Compound, Symmetry, System, experimental value, Method, Remark, Result
CaMnSiS4, I-4, -, -, r²SCAN, -, maximum local magnetic moment 4.19 μB; magnetization 0.00 T; energy advantage of parallel spin alignment over the best alternative arrangement -25.3 meV per magnetic atom
Cu2MgGeTe4, I-42m, "temperature: 600, bands: hse06, carriers: electrons, doping: 19", -, perturbation theory (r²SCAN), -, AMSET input high-frequency relative permittivity 12.6
Ca2PbS3, P-3m1, -, -, r²SCAN+rVV10, -, electron DOS mass 0.93 m_e; density of states effective mass of holes mdh 0.46 m_e; closest approach in energy of the next band to the lowest conduction band in the vicinity of the CBM 0.14 eV; lightest principal electron mass 0.44 m_e; electron effective mass in the heaviest direction 1.27 m_e; abs(Ec↑ − Ec↓) 0.00 eV
MgIr8Al7, P4/mmm, -, -, r²SCAN, -, net magnetization 0.00 Bohr magnetons per atom
Ba7Bi8O24, R32, -, -, r²SCAN, -, width of the transparency window above the lowest plasmon 0.52 eV; photon-energy span of the hyperbolic band 0.00 eV; chroma C* 17; CIELAB lightness 35; colour coordinate a* -9; colour coordinate b* -15
MgSi2C2, R-3m, -, -, HSE06, -, cell volume per atom 11.2 Å^3/atom
Ag2InBS4, I-4, -, -, r²SCAN, -, net magnetization 0.00 Bohr magnetons per atom
pyrochlore Gd2Sn2O7, -, temperature: 300, -, r²SCAN, without scattering by spins, "max. principal κL (300 K, BTE, r2SCAN) 4.44 W m⁻¹ K⁻¹; average lattice thermal conductivity κL at 300 K without isotope scattering (Boltzmann transport equation, r2SCAN) 4.46 W m⁻¹ K⁻¹; lattice thermal conductivity κa at 300 K from r2SCAN BTE calculations 4.44 W m⁻¹ K⁻¹; r2SCAN lattice thermal conductivity κL in the b direction at 300 K from the phonon Boltzmann equation 4.44 W m⁻¹ K⁻¹; lattice thermal conductivity along the c axis at 300 K (BTE, r2SCAN) 4.44 W m⁻¹ K⁻¹"
ZnFeGaO4, Imma, -, -, r²SCAN+U, -, maximum local magnetic moment 4.02 μB; magnetization 0.00 T; energy advantage of parallel spin alignment over the best alternative arrangement -11 meV per magnetic atom
Ta2CS2, P3m1, -, -, HSE06+D3, -, cell volume per atom 14.8 Å^3/atom
AgSbS2, C2/c, temperature: 300, "AgSbS2 (alloy, Fm-3m): thermal conductivity = 0.4 W/(m K) (300 K)", "Boltzmann equation in PET-MAD, on a structure that the potential relaxed and DFT didn't", -, "coherence (tunnelling) conductivity normalised to total κL at 300 K (BTE, MLIP force constants) 26.00 %; MLIP-BTE ratio of four-phonon to total scattering for heat-conducting modes at T = 300 K 19.0 %; MFP below which phonons contribute 50% of κ_lat at 300 K (ML potential, BTE) 13.2 nm; κ_lat (a axis, 300 K, MLIP-BTE) 0.70 W m⁻¹ K⁻¹; phononic thermal conductivity κph parallel to the crystallographic b axis at 300 K from the BTE with a machine learning potential (MLP) 0.60 W m⁻¹ K⁻¹; MLIP-based BTE lattice thermal conductivity along c at 300 K 0.64 W m⁻¹ K⁻¹"
TiTa2O7, C2/m, -, -, r²SCAN+U, -, bulk modulus K 184 GPa
GeSi9C10, P3m1, (11-20) surface, -, r²SCAN, -, IP 5.54 eV
Pt4Hf3S14, R-3, -, -, r²SCAN+rVV10, -, net magnetization 0.00 Bohr magnetons per atom
Sr3SnI2, C2/m, temperature: 300, -, "Boltzmann equation in PET-MAD, on a structure that the potential relaxed and DFT didn't", -, "average lattice thermal conductivity at 300 K from the Boltzmann transport equation with a machine-learned potential 0.32 W m⁻¹ K⁻¹; κL along the highest-κL direction (BTE, MLIP, 300 K) 0.38 W m⁻¹ K⁻¹; smallest principal value of the MLIP-based BTE lattice thermal conductivity tensor at 300 K 0.29 W m⁻¹ K⁻¹; κL,max/κL,min at 300 K (MLIP, BTE) 1.29; average lattice thermal conductivity without isotope scattering at 300 K from the Boltzmann transport equation with a machine-learned interatomic potential 0.32 W m⁻¹ K⁻¹; mean frequency-normalised phonon linewidth at 300 K from MLIP-based Boltzmann transport 7.60 %"
Na12Sr4Cd4GeTe12, I23, -, -, r²SCAN, -, E_form -1.06 eV per atom
MgAl2O4, Fd-3m, temperature: 300, "thermal conductivity = 14.6 W/(m K) (spinel, 300 K)", "Boltzmann equation in PET-MAD, on a structure that the potential relaxed and DFT didn't", -, "average lattice thermal conductivity at 300 K from the Boltzmann transport equation with a machine-learned potential 33.72 W m⁻¹ K⁻¹; κL along the highest-κL direction (BTE, MLIP, 300 K) 33.72 W m⁻¹ K⁻¹; smallest principal value of the MLIP-based BTE lattice thermal conductivity tensor at 300 K 33.72 W m⁻¹ K⁻¹; κL,max/κL,min at 300 K (MLIP, BTE) 1.00; average lattice thermal conductivity without isotope scattering at 300 K from the Boltzmann transport equation with a machine-learned interatomic potential 34.18 W m⁻¹ K⁻¹; mean frequency-normalised phonon linewidth at 300 K from MLIP-based Boltzmann transport 0.79 %"
Rb2TlP7, P1, -, -, DD-r²SCANH with spin-orbit coupling, -, DD-r2SCANH minimum direct gap minus fundamental gap 0.15 eV
(BF3)(PF3), P212121, -, -, r²SCAN+rVV10, -, cell volume per atom 14.8 Å^3/atom
CuSeCl5, C2, "temperature: 300, bands: hse06, carriers: electrons, doping: 19", -, "strained cells' levels (r²SCAN, without spin-orbit coupling)", -, CBM deformation potential E_def 1.9 eV
Tb4Mn3GeO14, R-3m, temperature: 300, -, r²SCAN+rVV10, -, "Γ_4ph/Γ_total of heat-carrying phonons at 300 K (r2SCAN, BTE) 13.9 %; phonon mean-free-path at a normalised accumulated thermal conductivity of 0.5 at 300 K (Peierls–Boltzmann equation, r²SCAN) 43.8 nm"
V2B2N2(BF4)F3, P312, -, -, r²SCAN+U+rVV10, the magnetic order is undecided, maximum local magnetic moment 2.30 μB; magnetization 0.19 T; energy advantage of parallel spin alignment over the best alternative arrangement -90 meV per magnetic atom
CaYFeO4, Cmc21, "gap: G0W0, wavelength: 193, thickness: 500", -, r²SCAN+U with independent particles and G0W0's gap, -, polarization anisotropy of the absorption onset 0.42 eV; abs. coeff. (193 nm) 33.35 per μm; photovoltaic efficiency limit for an absorber thickness of 500 nm 5.2 %; ion-clamped dielectric constant within the independent-particle approximation (IPA) 4.45
Ba2PtTiO6, Fm-3m, -, -, r²SCAN, -, E_form -2.56 eV per atom
CdZnInOF5, Cmmm, -, -, HSE06, -, theoretical bandgap 3.20 eV
Cu4MgZnGe2O8, P2/m, -, -, PBEsol, -, E_form -1.33 eV per atom
YBi15O24, Pm, -, -, "r²SCAN with the gap of HSE06, with independent particles", -, 633 nm k value of the film 0.00; n_film(633 nm) 2.44
Li3MgGeP3 (33-1) surface, Cc, -, -, r²SCAN, may be polar, surface formation energy 0.75 J/m2
SnGe4Te5, R3m, -, -, HSE06+D3, -, theoretical direct band gap 0.83 eV; crystallographic density Dx 6.14 g/cm^3; E_hull (compound itself excluded from the hull) 11 meV atom⁻¹
LiCu2TaTe4, P-42m, -, -, r²SCAN+rVV10, -, E_form -0.44 eV per atom
Mo4N3H (10-11) surface, P63/mmc, -, -, PBEsol, -, surface formation energy 2.47 J/m2
AcBiO4, Cmcm, -, -, HSE06, -, net magnetization 0.00 Bohr magnetons per atom